Calculated properties

When ordered GeS0.5Se0.25Te0.25 in Pm ((001) in-plane biaxial strain of -2%) is calculated with DFT-LDA, the atomic volume is 20.6 Å³ per atom.

We ran DFT (PBEsol) on Pb2SnTiO6 in Amm2 and found that its atomic volume is 13.1 Å³ per atom.

We ran DFT-LDA on Ge2SiC in R3m (pressurized to 12 GPa) and found that its atomic volume is 13.5 Å³ per atom.

We ran r2SCAN meta-GGA on potassium fluoride in Fm-3m (pressurized to 7.5 GPa) and found that its atomic volume is 16.3 Å³ per atom. In the lab, KF (Fm-3m) at ambient pressure shows a volume of 19.11 Å³/atom (diffraction).

We ran MACE-MPA-0 (machine-learned potential) on Hf2TiVN4 in Cmmm and found that its atomic volume is 10.6 Å³ per atom.

We ran SevenNet-0 (machine-learned potential) on Ga6AsN5 in P31m ((0001) in-plane biaxial strain of +1.6%) and found that its atomic volume is 13.8 Å³ per atom.

We ran DFT-LDA on Zn2AsBr in R3m and found that its atomic volume is 23.5 Å³ per atom.

When HfAl in P-6m2 (+1% strain applied along the [1-100] axis) is calculated with DFT (PBE), the atomic volume is 19.7 Å³ per atom.

When CrNiAs in P-62m is calculated with DFT (PBEsol), the atomic volume is 12.8 Å³ per atom. In experiments on CrNiAs (P-62m), the volume is 13.09 Å³/atom (diffraction).

When ZnSiO3 in Imm2 (-1% biaxial strain in the (010) plane) is calculated with DFT (PBEsol), the atomic volume is 8.6 Å³ per atom. In experiments on unstrained ZnSiO3 (C2/c), the volume is 11.05 Å³/atom (diffraction).

We ran DFT (PBEsol) on TaTiRu2 in P4/mmm (+1.5% biaxial strain in the (100) plane) and found that its atomic volume is 15.0 Å³ per atom.

We ran CHGNet 0.3.0 (machine-learned potential) on CaFeOS in Cmc21 ((001) in-plane biaxial strain of -1.5%) (remark: doubtful: it relaxed to a cell whose proportions differ from the given one's by over 8%) and found that its atomic volume is 17.9 Å³ per atom. As measured, unstrained CaFeOS (P63mc) has a volume of 17.29 Å³/atom (293 K, diffraction).